[PBE+D3(BJ)] WMoS4 in P-6m2, +1.5% biaxial strain in the (0001) plane: atomic volume = 17.8 Å^3/atom
[PET-MAD-S 1.6 (machine-learned potential)] Hf₂TiNbN₄ in Imma, Imma-ordered, unlike-pair fraction 62%: arithmetic mean of the Voigt and Reuss shear moduli = 113.4 GPa, VRH Young's modulus = 293.1 GPa, maximum zone-centre phonon frequency ω_max of the modelled cell = 587.4 cm⁻¹, relative energy E_rel (reference: P2/m ordering) = 10.79 meV atom⁻¹, VRH Poisson's ratio = 0.292, speed of sound (longitudinal, polycrystalline) = 6.059 km/s
[MACE-MPA-0 (machine-learned potential)] ordered Sn₀.₅Ge₀.₅ in Imm2: atomic volume = 29.1 Å^3/atom
[rigid-ion Morse (force field)] Mg6ZnO7 in R-3m, -1.5% biaxial strain in the (10-10) plane: atomic volume = 9.3 Å^3/atom
[PBE] Tm₂CoGa₃ in P6₃/mmc: lattice parameter a = 5.434 Å, cell parameter along the c axis = 8.375 Å
[PBEsol] ordered In₀.₅Sc₀.₅N in R3m: atomic volume = 14.8 Å^3/atom
[rev-vdW-DF2] Ge₂SbGaTe₅ in P3m1, biaxially strained by +1% in the (0001) plane (remark: doubtful): density of states within about 0.2 eV of the Fermi energy = 0.281 states/eV per atom
[PBE0@PBE] Sr2HfZrO6 in Pmm2, at 3 GPa: calculated band gap = 6.15 eV
[r2SCAN+rVV10] Al₄O₃ in P2₁/m: density of states within about 0.4 eV of the Fermi energy = 0.102 states/eV per atom
[PBE+D3(BJ)] VHfTaS₆ in P3m1, +1% axial strain in the [11̄00] direction: atomic volume = 18.9 Å^3/atom
[PBEsol] Te4Se5 in P1, +1.5% biaxial strain in the (100) plane, other dimensions held: nearest-neighbor distance averaged over all atoms = 2.603 Å, shortest center-to-vertex distance in the Te coordination polyhedron = 2.651 Å, d_max from Te to its first coordination shell = 3.330 Å
[PET-OMat-S (machine-learned potential)] HfFePdSi2 in I-4m2: lowest ω_opt(Γ) (< 0 if imaginary) = 101.3 cm⁻¹
[HSE06@PBE] chalcopyrite-type ZnGeP₂, +1.5% strain along [001], no Poisson relaxation: calculated band gap = 1.89 eV; vs measured: unstrained ZnGeP2 (I-42d): band gap = 2.0 eV (single crystal, absorption edge and electroreflectance)
[PBEsol] cubic CsPbBr₃, shear strain of +1.5% between the [110] and [001] directions: calculated band gap = 1.42 eV
[PET-OMat-S (machine-learned potential)] TiMoCo₄ in F4̄3m (remark: without LO-TO splitting): highest optical phonon frequency at Γ = 377 cm⁻¹
[PBE+D3(BJ)] SrSnNCl in R3m: ΔE_f = -1.02 eV/atom
[LDA] diamond cubic Si: atomic volume = 19.9 Å^3/atom; vs measured: volume = 20.02 Å³/atom (300 K, diffraction)
[PBEsol] YInN2 in P4/mmm: ΔE_f = -0.84 eV/atom
[PET-OMat-S (machine-learned potential)] InGa2N2Sb in Imm2: lowest ω_opt(Γ) (< 0 if imaginary) = 60.76 cm⁻¹
[r2SCAN+rVV10] GeBi2Te4 in R3m, -1.5% biaxial strain in the (0001) plane: total energy per atom referenced to zero strain = 3.429 meV atom⁻¹, direction-averaged in-plane stress σ_ip (positive for tension) = -1.137 GPa
[AM05] A15 Nb₃Sb: atomic volume = 18.1 Å^3/atom; vs measured: volume = 18.19 Å³/atom (diffraction)
[PET-MAD-S 1.6 (machine-learned potential)] SbNbSe₄ in Cmmm: lowest ω_opt(Γ) (< 0 if imaginary) = -117.1 cm⁻¹
[PBE] ZrPt₂NiGe₄ in Pm, +2% axial strain in the [010] direction: calculated band gap = 0.00 eV
[PET-MAD-S 1.6 (machine-learned potential)] NbMo₃As₄ in Pm: K_0 = 146 GPa
[r²SCAN] CoPd in P6̄m2, -1.5% axial strain in the [0001] direction: density of states within about 0.2 eV of the Fermi energy = 0.909 states/eV per atom, ⟨v_F⟩ = 3.699 10⁵ m/s, spin polarisation near the Fermi level = -73.25 %, maximum site-projected spin moment = 2.105 Bohr magnetons, total energy per atom referenced to zero strain = 2.801 meV atom⁻¹, stress along the uniaxial loading direction (positive for tension) = -4.622 GPa; vs measured: unstrained CoPd (alloy, Fm-3m): ordered moment = 2 μB (for Co, neutron diffuse scattering)
[PBEsol] NbW₂Mo in Cmm2, -3% (010) biaxial strain, out-of-plane dimension fixed: density of states within about 0.2 eV of the Fermi energy = 0.408 states/eV per atom, ⟨v_F⟩ = 7.931 10⁵ m/s, total energy per atom referenced to zero strain = 63.38 meV atom⁻¹, direction-averaged in-plane stress σ_ip (positive for tension) = -22.21 GPa
[MACE-MPA-0 (machine-learned potential)] CuNi₄GaSe₈ in F4̄3m, +1.5% (110) biaxial strain, out-of-plane dimension fixed: total energy per atom referenced to zero strain = 4.334 meV atom⁻¹, direction-averaged in-plane stress σ_ip (positive for tension) = 2.344 GPa
[PBE] WHfCN in R3m: density of states within about 0.2 eV of the Fermi energy = 0.301 states/eV per atom, ⟨v_F⟩ = 6.680 10⁵ m/s
[PET-MAD-S 1.6 (machine-learned potential)] cubic Rb₂AgSbCl₆: atomic volume = 30.0 Å^3/atom
[HSE06@PBE] HfZrO4 in P-4m2: calculated band gap = 6.29 eV
[optB88-vdW] GaSbSe₃ in R3m, at p = 8 GPa: density of states within about 0.2 eV of the Fermi energy = 0.506 states/eV per atom
[SevenNet-l3i5 (machine-learned potential)] ordered In₀.₅Al₀.₅Sb in R3m: ΔE_f = -0.13 eV/atom